Computed values

compound  symmetry  system  method  remark  result  observed
monoclinic AcZn2PAsN3  Cm  -  PBEsol  doubtful: the cell and its end members may not have kept one structure  enthalpy of mixing ΔH_mix from the I-42m end members AcZn2PN4 and AcZn2PAs4 40.63 meV atom⁻¹  -
trigonal LiTlS  P3m1  shear strain of +1.12% between the [0001] and [1-100] directions  r²SCAN  -  calculated Eg^dir 2.395 eV  -
orthorhombic Fe3Se  Cmcm  -  WC  doubtful: it includes the strain energy of another functional's geometry  ΔEf 0.18 eV/atom  -
rhombohedral NaGaIn2Cl6  R-3  -  HSE06  -  Debye temperature (elastic) 148.7 K  -
monoclinic HfMo2PtS8  C2/m  -  PBEsol  -  ΔEf -0.72 eV/atom  -
hexagonal BaPt3Ni2  P6/mmm  -  r²SCAN  without LO-TO splitting  highest-frequency Γ mode without LO–TO splitting 257 cm^-1  -
Fr2Na3Br5  C2/m  -  r2SCAN+D3(BJ)-ATM  -  direction-averaged optical dielectric constant 2.652; directionally averaged long-wavelength refractive index 1.628  -
thortveitite-type scandium digermanate  -  -  TASK  -  calculated Eg^dir 5.957 eV  -
monoclinic CoAgTe4  P2/m  under 1.5 GPa  PBEsol  -  minimum optical phonon frequency ω_min at the Γ point (imaginary modes negative) 68.27 cm^-1  -
tetradymite-type Bi2Se2Te  -  biaxial ε∥ = +1.5%, (0001) plane  PET-OMat-S+D3(BJ) (machine-learned potential)  -  volume per atom 30.2 A^3/atom  unstrained Bi2Se2Te (R-3m): volume 29.43 Å³/atom (diffraction)
HfPbGe2O8  P2/m  -  PET-OMat-S (machine-learned potential)  without LO-TO splitting  highest-frequency Γ mode without LO–TO splitting 756 cm^-1  -
Y2CoPdC  P4/mmm  -  PBEsol  -  bulk modulus B 127 GPa  -
PdCu2Sn2  P-6m2  -  r2SCAN+rVV10  -  calculated bandgap energy 0.00 eV  -
Li3TaO4  C2/m  -  BLYP  -  volume per atom 10.0 A^3/atom  Li3TaO4 (C2/c): volume 9.39 Å³/atom (diffraction)
trigonal TiSi2O6  P-31m  -  r²SCAN  -  minimum optical phonon frequency ω_min at the Γ point (imaginary modes negative) 272.7 cm^-1; direction-averaged optical dielectric constant 4.855; directionally averaged long-wavelength refractive index 2.203; Δn (ne − no) 0.169  -
trigonal NaInS2  P-3m1  -  PBEsol on HSE06 bands + spin-orbit coupling  -  directionally averaged electron mobility at 300 K 108.4 cm² V⁻¹ s⁻¹; μe,ab (300 K) 120.0 cm² V⁻¹ s⁻¹; μn (∥ c, T = 300 K) 85.33 cm² V⁻¹ s⁻¹  -
LaMo2Ga2C  P4/mmm  -  HSE06  -  stiffness matrix element C33 230.7 GPa; stiffness matrix element C44 96.78 GPa; νH 0.217; longitudinal sound velocity vl (polycrystalline) 6.229 km s⁻¹; isotropic aggregate VS 3.747 km s⁻¹; Debye temperature (elastic) 478.7 K  -
cubic BiYF6  Fm-3m  -  GAM  -  electron band mass 0.97 mₑ  -
tetragonal scandium orthotantalate  I-4m2  -  r2SCAN+D3(BJ)-ATM  -  ΔEf -3.47 eV/atom  -
Y3Cu2PdIn3  P-62m  -  PBEsol  -  Debye temperature (elastic) 289.9 K  -
2H-tungsten telluride  -  ε = +1.6% along [0001], all other strain components zero  vdW-DF-cx  -  calculated Eg^dir 1.042 eV  -
monoclinic MgRuO4Cl  C2/m  -  HSE06  doubtful  calculated bandgap energy 1.23 eV  -
ilmenite-type ZnTiO3  R-3  -  HSE06+BSE  -  lowest direct exciton binding energy 0.425 eV; energy of the lowest optically active exciton 4.371 eV; n_BSE(589 nm) 2.418  -
orthorhombic Ga3AlAs2Sb2  Pmm2  biaxial ε∥ = +1.6%, (100) plane  PBEsol  -  strain energy per atom 4.291 meV atom⁻¹; average in-plane stress (σxx + σyy)/2 (tensile > 0) 1.605 GPa  -
Bi7SbO12  P1  -  r²SCAN  -  mean interatomic distance between antimony and its 5 nearest neighbouring atoms 2.239 Å  -
wakefieldite (yttrium vanadate)  -  -  MACE-MPA-0+D3(BJ) (machine-learned potential)  -  volume per atom 13.7 A^3/atom  volume 13.28 Å³/atom (diffraction)
tetragonal Hg2SnSiP4  I-4  -  PBEsol  -  volume per atom 22.9 A^3/atom  -
tetragonal Zr2LiAu  P4/mmm  same cell size and shape as Zr2PdAu  PBEsol  doubtful  intrinsic resistivity at 300 K 40.8 μΩ·cm  -
cubic CaMgAgY  F-43m  -  r²SCAN  -  ΔEf -0.14 eV/atom  -
hexagonal MnAuGa  P63/mmc  -  PET-OMat-S (machine-learned potential)  -  minimum optical phonon frequency ω_min at the Γ point (imaginary modes negative) 49.39 cm^-1  -
tetragonal Y2Hf2Ru3Ir  I4mm  -  r²SCAN  -  electronic DOS in a window of about ±0.4 eV centered on the Fermi energy 0.278 states/eV per atom; highest phonon frequency at q = 0 for the cell used in the calculation 223.3 cm^-1; enthalpy of mixing ΔH_mix from the P4/mmm end members YHfIr2 and YHfRu2 -36.11 meV atom⁻¹  -
TiMoRu3Ir3  P4mm  -  LDA  -  ΔEf -0.34 eV/atom  -